TmTe3 (Cmcm): calculated and measured properties

Volume. Calculations give 31.29 Å³/atom with GGA-PBE, 29.26 Å³/atom with r2SCAN+rVV10, 29.28 Å³/atom with optB86b-vdW and 29.33 Å³/atom with rev-vdW-DF2. Experiment gives 28.79 Å³/atom (300 K, diffraction).